DFT results

Compound  Space group  Case  Method  Remark  Result  observed
Cd4Se3Te  P3m1  In substituting for Cd (site 2 of 4), 1 in 16  r2SCAN  -  calculated largest spacing between adjacent energy levels near the Fermi level 0.725 eV; calculated energy separation between the highest filled and lowest empty states 0.000 eV  -
(110)-oriented fcc Pt surface  -  20.8 Å thick film  PBEsol  -  calculated VBM–CBM gap 0.0 eV  bulk Pt (Fm-3m): band gap = 0 eV (a metal, no gap)
MoW2O9  Cmmm  -  SevenNet-l3i5 (machine-learned potential)  -  G_VRH 98.03 GPa; Young's modulus (Voigt–Reuss–Hill average) 243.4 GPa; highest Γ-point phonon frequency of the simulation cell 974.9 cm⁻¹  -
AlSb  F-43m  -  RPBE  -  heat of formation -0.2 eV/atom  formation enthalpy = -50.2 kJ/mol (cubic, 298 K)
perovskite KMgF3  Pm-3m  Cu substituting for Mg, 25% Cu  r2SCAN  -  a 3.985 angstrom; mean dopant-site bond length (CN = 6) 2.017 angstrom; relative variation of the volume per atom 1.087 %  -
LiNiOS  R3m  -  PBE+U  -  mean density of states in a window of roughly ±0.2 eV centred on E_F 0.602 states/eV per atom; ⟨v_F⟩ 2.661 10⁵ m/s  -
Ga3Al3N5P  P3m1  Pb substituting for Al (site 2 of 3), 1 in 9  PET-OMat-S (machine-learned potential)  -  energy of substitution 5.2 eV  -
TiZrN2  P4/mmm  neutral H interstitial, 32-atom cell, from the pure elements  PBEsol  doubtful: it includes the strain energy of another functional's geometry  ΔE_f 1.5 eV  -
(10-10)-oriented Mg2SnS3 surface  P-3m1  13.1 Å thick film  optB86b-vdW  -  EA 3.4 eV  -
β-GaS  P63/mmc  -  HSE06@PBE  -  calculated minimum direct band gap 2.531 eV  smallest direct gap = 3.05 eV (hexagonal)
NbSiC2  P6_3mc  -  PET-MAD-S 1.6 (machine-learned potential)  -  c44 61.49 GPa  -
ordered Sn1.5Ge2Si0.5C  Cm  -  PBEsol  -  atomic volume 21 Å³ per atom  -
Ag2TaNbO6  R-3  (11-20) surface, 8.2 Å film  PBEsol  -  surface energy 1.0 J m⁻²  -
PtS2  P-3m1  atomically thin sheet, 2-layer-thick film  PET-OMAD-S+D3(BJ) (machine-learned potential)  -  energy of cleavage 1.0 J m⁻²  -
(100)-oriented ordered Hf0.5Ti0.5O2 surface  I-4m2  5.9 Å thick film  PBE+U  -  VBM depth below vacuum 6.4 eV  -
(001)-oriented B1 ScN surface  -  4.5 Å thick film  PBEsol  -  VBM depth below vacuum 3.4 eV  -
(001)-oriented TiCoSi surface  Pnma  10.3 Å thick film  rev-vdW-DF2  doubtful: it includes the strain energy of another functional's geometry  surface energy 3.0 J m⁻²  -
ordered W0.5Mo0.5SSe  P1  neutral S-on-Se antisite defect (site 4 of 4), 24-atom supercell, elemental reference states  MACE-MPA-0+D3(BJ) (machine-learned potential)  -  ΔE_f -0.5 eV  -
YCrO4  I41/a  (001) surface, 8.4 Å film  SevenNet-0 (machine-learned potential)  -  surface energy 0.5 J m⁻²  -
Hf3CN2  P-3m1  -  PBE  without LO-TO splitting  highest optical phonon frequency at Γ 598 cm⁻¹  -
(10-10)-oriented hexagonal NiSe surface  P6_3/mmc  9.5 Å thick film  LDA  -  mean density of states in a window of roughly ±0.2 eV centred on E_F 0.731 states/eV per atom  -
Ni  -  slab model of the (0001) surface, roughly 8 angstroms thick  PBE  -  magnetic moment per atom 0.7 μ_B/atom  -
NiN2O6  Pa-3  neutral Ni vacancy defect, supercell of 36 atoms  PBE  -  net spin magnetic moment per cell 3.999 μ_B; largest on-site spin moment 1.179 μ_B  -
ZnPS3  C2/m  sheet, 2 layers  rev-vdW-DF2  -  EA 3.9 eV  -
MgAl2S2Se2  R-3m  substitutional Cu impurity at the Mg site, ε_biaxial = -2.4%, strain plane (0001) in the ordered-cell basis, doping level 1/4  PBE+D3  doubtful  net spin magnetic moment per cell 1 μ_B; largest on-site spin moment 0.366 μ_B  -
(10-10)-oriented wurtzite GaN surface  P6_3mc  5.5 Å thick film  PBE  -  VBM depth below vacuum 5.7 eV  GaN (P63mc): ionisation energy = 7.5 eV (p-type; sum of electron affinity and band gap)
(100)-oriented ordered PtGe0.5Si0.5 surface  Pmn2_1  3.6 Å thick film  PBE  doubtful: it includes the strain energy of another functional's geometry  surface energy 0.8 J m⁻²  -
(100)-oriented RuCuAl4 surface  I422  8.9 Å thick film  LDA  -  mean density of states in a window of roughly ±0.2 eV centred on E_F 0.538 states/eV per atom  -
(11-20)-oriented In3GaN3As surface  P3m1  8.9 Å thick film  HSE06  doubtful: the gap is so narrow that the bands may be crossed or inverted  calculated minimum direct band gap 0.545 eV  -
(11-20)-oriented hcp Cu surface  -  7.7 Å thick film  PBEsol  doubtful: it includes the strain energy of another functional's geometry  surface energy 2.1 J m⁻²  Cu (Fm-3m): mean surface energy = 1.67 J/m² (solid-vapour, used for boundary data at 1065 C)
(100)-oriented ordered Ga0.6Al0.4Sb surface  Imm2  4.3 Å thick film  PBE  -  VBM depth below vacuum 4.7 eV  -
ordered Ga0.75Al0.25P0.25As0.75  Amm2  neutral As interstitial, supercell of 32 atoms  LDA  -  calculated energy separation between the highest filled and lowest empty states 0.000 eV  -